DFT results

At the PBEsol level, the (010) iron diantimonide surface [No. 58] (t_film = 12.9 Å) (remark: doubtful) shows a mean nearest-neighbor separation of 2.496 angstrom, a separation of the film's two opposite outermost atomic planes of 11.62 angstrom and a smallest interatomic separation of 2.425 angstrom.
At the PBEsol level, a vanadium dopant on a manganese site in full-Heusler MnCo2Ge (x_V = 12.5%) shows an a-axis length of 5.660 angstrom, a mean dopant-site bond length (CN = 8) of 2.419 angstrom and a change in cell volume per atom of 0.455 %.
At the rVV10 level, an antimony dopant on a tellurium site (Sb_Te) in PbSnSe2Te [No. 160] (1 in every 7 substituted) shows a substitutional energy of 0.76 eV.
At the LAK level, a neutral tin vacancy defect (Vac_Sn) in ordered Sn0.5Ge0.5O2 [No. 65] (supercell size: 24 atoms) (remark: doubtful) shows a total magnetization of the cell of 4 μ_B.
According to MACE-MPA-0 (machine-learned potential), a gold dopant on a zinc site (Au_Zn) (site 2 of 2) in Zn2InAl3O8 [No. 8] (1 in every 4 substituted) has a substitutional energy of 4.59 eV.
Measurements on bulk SiO2 (P42/mnm) find an optical gap of 8.75 eV (single crystal, 290 K, optical absorption threshold). According to HSE06@PBE, a (001)-oriented surface of stishovite (silicon dioxide) [No. 136] (t_film = 4.0 Å) has a calculated band gap E_g of 3.82 eV.
At the PBE level, the (010) Ag2CuSn surface [No. 11] (t_film = 6.8 Å) shows a WF of 4.42 eV.
According to PBEsol, the (110) TiCuAl2 surface [No. 123] (t_film = 4.0 Å) has a WF of 4.08 eV.
At the PBEsol level, a lead substitutional (Pb_Sb) in gray antimony (Sb) (3.12% Pb doping, -1% biaxial strain in the (0001) plane) shows an a-axis length of 4.281 angstrom, a lattice parameter c of 11.22 angstrom, a mean dopant-site bond length (CN = 6) of 3.134 angstrom and a change in cell volume per atom of 0.506 %.
At the PBEsol level, Ba2P [R-3m] shows an a-axis length of 4.575 angstrom, a lattice parameter c of 23.92 angstrom, a density ρ of 3.511 g/cm^3, a mean nearest-neighbor separation of 3.145 angstrom and a smallest interatomic separation of 3.145 angstrom.
According to PBEsol, the (11-20) surface of InGaMgO4 [R3m] (8.4 Å film) has a mean nearest-neighbor separation of 1.957 angstrom, a separation of the film's two opposite outermost atomic planes of 6.925 angstrom and a smallest interatomic separation of 1.850 angstrom.
At the r2SCAN level, the (001) tetragonal cesium superoxide surface [No. 139] (t_film = 17.9 Å) shows a WF of 4.36 eV.
In experiments on Rb2PdC2 (P-3m1), the volume is 26.30 Å³/atom (diffraction). At the PBE level, Rb2PdC2 [No. 164] shows a V/N of 27.6 Å^3/atom.
At the LDA level, SnSi2O6 [C222] (remark: doubtful: it includes the strain energy of another functional's geometry) shows an enthalpy of mixing ΔH_mix from the P6422 end members SiO2 and SnO2 of 0.306 meV per atom.
At the r2SCAN level, the (11-20) FeMnSSe surface [No. 160] (t_film = 3.5 Å) shows a total magnetic moment per atom of 1.75 μ_B/atom.
According to r2SCAN, Ga substituting for Sn in Rh2Sn [Pnma] (1 in 8) has an electronic density of states near the Fermi level (within about 0.4 eV) of 0.673 states/eV per atom.
In the lab, bulk SnO (P4/nmm) shows a smallest direct gap of 2.27 eV. According to LDA, an ultrathin sheet of tetragonal stannous oxide (3-layer stack) has a calculated minimum vertical band gap of 1.750 eV.
According to LDA, a nitrogen dopant on an oxygen site (N_O) (3-fold site) in ScHO2 [No. 36] (x_N = 25%) has a total magnetization of the cell of 1 μ_B and a maximum spin magnetic moment on a single atom of 0.731 μ_B.
At the rev-vdW-DF2 level, a sheet of SnSb2Te4 [R-3m] (2 layers) shows a CBM depth below vacuum of 4.52 eV.
According to MACE-MPA-0 (machine-learned potential), the (10-10) CoPd surface [No. 166] (t_film = 3.9 Å) has a γ_surf of 1.71 J m⁻².
According to vdW-DF-C09, Pt2SSe3 [Pm] has an electronic density of states near the Fermi level (within about 0.4 eV) of 0.235 states/eV per atom.
According to PBEsol, the (010) potassium hydrogen sulfide surface [No. 11] (t_film = 4.9 Å) has a CBM depth below vacuum of 1.83 eV.
According to PBEsol, IrCoAl2 [No. 225] has an a-axis length of 5.840 angstrom, a density ρ of 10.17 g/cm^3, a mean nearest-neighbor separation of 2.529 angstrom and a smallest interatomic separation of 2.529 angstrom.
According to r2SCAN, a nitrogen dopant on a sulfur site (N_S) in NaCl-type barium sulphide (x_N = 12.5%) has a total magnetization of the cell of 1 μ_B and a maximum spin magnetic moment on a single atom of 0.939 μ_B.